First-principles data

When Lu3PBi2 (No. 164) is calculated with hybrid DFT (HSE06), the density of states within about 0.2 eV of the Fermi energy is 0.148 states/eV per atom.

We ran DFT-PBEsol on ZrSnO3 (No. 38) (biaxially strained by +1% in the (010) plane) and found that its theoretical band gap is 1.97 eV.

When UKCsBr6 (No. 216) (biaxially strained by +1% in the (111) plane) is calculated with SevenNet-l3i5 (machine-learned potential), the cell volume per atom is 40.8 Å^3/atom.

When HgMg2O3 (No. 10) (keeping the Mg2CdO3 lattice) is calculated with rSCAN, the theoretical minimum vertical band gap is 0.393 eV.

When PtPu (No. 166) is calculated with DFT-PBEsol (remark: not the ground state; without LO-TO splitting), the highest phonon wavenumber at q = 0 (without LO–TO splitting) is 133 cm^-1.

We ran HSE06+D3(BJ) on C30H36Br2N2O4 (P-1) (remark: doubtful) and found that its average electron effective mass is 4.90 m0.

When NbC2 (No. 191) is calculated with DFT-PBEsol, the cell volume per atom is 8.8 Å^3/atom.

When CuPS3 (No. 2) is calculated with DFT-PBEsol, the volumetric mass density is 2.959 g/cm³, the average nearest-neighbor distance ⟨dNN⟩ is 2.076 Å, the cell length a is 4.871 Å, the b-axis length is 8.255 Å and the c-axis lattice parameter is 11.11 Å.

We ran DFT (r2SCAN) on Sc2GeTe (No. 122) and found that its volumetric mass density is 3.762 g/cm³, its average nearest-neighbor distance ⟨dNN⟩ is 2.685 Å, its cell length a is 6.342 Å, its c-axis lattice parameter is 12.74 Å and its ⟨d⟩ from the Sc site to its 4 NNs is 2.758 Å.

When diamond (C) is calculated with SCC-DFTB (tight binding), the cell volume per atom is 5.6 Å^3/atom. As measured, it has a volume of 5.67 Å³/atom (293 K, diffraction).

When Nb2C (No. 164) (+2% biaxial strain parallel to (11-20), zero out-of-plane strain) is calculated with DFT (r2SCAN), the average nearest-neighbor distance ⟨dNN⟩ is 2.210 Å, the minimum first-shell distance around Nb is 2.210 Å and the longest Nb bond length in the first coordination shell is 2.235 Å.

When Mo3W2Nb4 (No. 164) is calculated with hybrid DFT (HSE06) (remark: doubtful: it includes the strain energy of another functional's geometry), the formation energy is -0.11 eV/atom.

When NiAg2CuO4 (P2/m) is calculated with DFT-PBEsol (remark: doubtful), the formation energy is -0.55 eV/atom.

When Al3Cu3SeS5 (P31m) is calculated with PET-OMat-S (machine-learned potential), the isotropic shear modulus μ (Hill approximation) is 30.00 GPa, the Young's modulus (Voigt–Reuss–Hill average) is 80.63 GPa, the single-crystal elastic constant C11 is 121.1 GPa, the single-crystal elastic constant C12 is 68.66 GPa, the single-crystal elastic constant C13 is 57.92 GPa and the single-crystal elastic constant C33 is 167.3 GPa.

When KLuTe4 (P4/nbm) is calculated with MGGAC, the average electron effective mass is 0.56 m0.

We ran rev-vdW-DF2 on HfSe2 (No. 62) and found that its K0 is 93 GPa.